Compound & Symmetry & Case & observed & Method & Remark & Result \\
\hline
HfTiSe2Te2 & #156 & Ti_Te (q = 0) center (next to 3 Ti), 24-atom supercell, referenced to the pure elements & - & PBE+D3(BJ) & - & defect formation energy 2.86 eV \\
zinc-blende gallium arsenide & #216 & Sb_As center, site fraction 1/16 & - & DFT (PBE) & - & substitutional energy 0.51 eV \\
ordered Si0.5Sn0.5 & #156 & P_Si center (next to 1 Si and 3 Sn), site fraction 1/12 & - & WC & doubtful: it includes the strain energy of another functional's geometry & substitutional energy 0.07 eV \\
Ge3Bi3Sb2AsSe12 & - & sheet & - & DFT (r2SCAN) & doubtful & E_vac − E_VBM 4.90 eV \\
orthorhombic barium chloride & - & - & - & HSE06@PBE & - & computed widest band gap in the vicinity of the Fermi level 6.320 eV; computed energy gap between occupied and unoccupied states 6.320 eV \\
ordered Ge0.625Si0.375 & #156 & Al_Ge center (site 3 of 5), doped with 5% aluminum & - & DFT (r2SCAN) & - & computed widest band gap in the vicinity of the Fermi level 0.367 eV; computed energy gap between occupied and unoccupied states 0.000 eV \\
NbWO4 & #119 & (100) facet, 8.0 Å thick film & - & PET-OMAD-S (machine-learned potential) & - & E_surf 1.40 J m-2 \\
RuPd2NiGe2 & #115 & Ru_Ni (q = 0) center, 24-atom supercell, referenced to the pure elements & - & DFT (PBEsol) & - & defect formation energy 1.37 eV \\
SnSiC2 & P-4m2 & - & - & DFT (PBEsol) & - & maximum zone-centre vibrational frequency of the computational cell 713.6 cm⁻¹; ΔE_mix vs. F-43m SiC and F-43m SnC 94.93 meV/atom \\
AuSbTe2 & R3m & (11-20) surface, 6.2 Å film & - & DFT (PBE) & - & mean NN distance 2.800 Å; separation of the film's two opposite outermost atomic planes 4.364 Å; minimum atomic pair distance r_min 2.693 Å \\
ordered NiGe0.5Si0.5 & #11 & - & - & DFT (PBE) & - & lattice constant a 5.293 Å; unit cell dimension b 3.402 Å; lattice constant c 5.763 Å; mass density 6.979 g/cm3; mean NN distance 2.316 Å; β angle of the conventional unit cell 90.06 ° \\
ferroelectric lithium tantalate & #161 & (11-20) facet, 10.4 Å thick film & - & HSE06@PBE & - & E_vac − E_VBM 7.86 eV \\
cadmium chloride & #166 & - & a = 3.845, c = 17.457 Å (CdCl2 type), density = 4.08 g/cm³ & r²SCAN+D3(BJ) & - & lattice constant a 3.842 Å; lattice constant c 17.38 Å; mass density 4.111 g/cm3; mean NN distance 2.642 Å; average interlayer distance d 5.793 Å \\
Cd5SeTe4 & Cm & - & Cd5SeTe4 (alloy, F-43m): band gap = 1.43 eV (photoluminescence) & HSE06@PBE & - & computed electronic band gap 1.13 eV \\
ordered Ta0.25Nb0.75 & #225 & (110) facet, 4.6 Å thick film & - & DFT (LDA) & - & mean density of states in a window of roughly ±0.2 eV centred on E_F 1.334 states/eV per atom \\
Ni6CuInAu4 & #25 & - & - & DFT (r2SCAN) & - & mean density of states in a window of roughly ±0.4 eV centred on E_F 0.809 states/eV per atom \\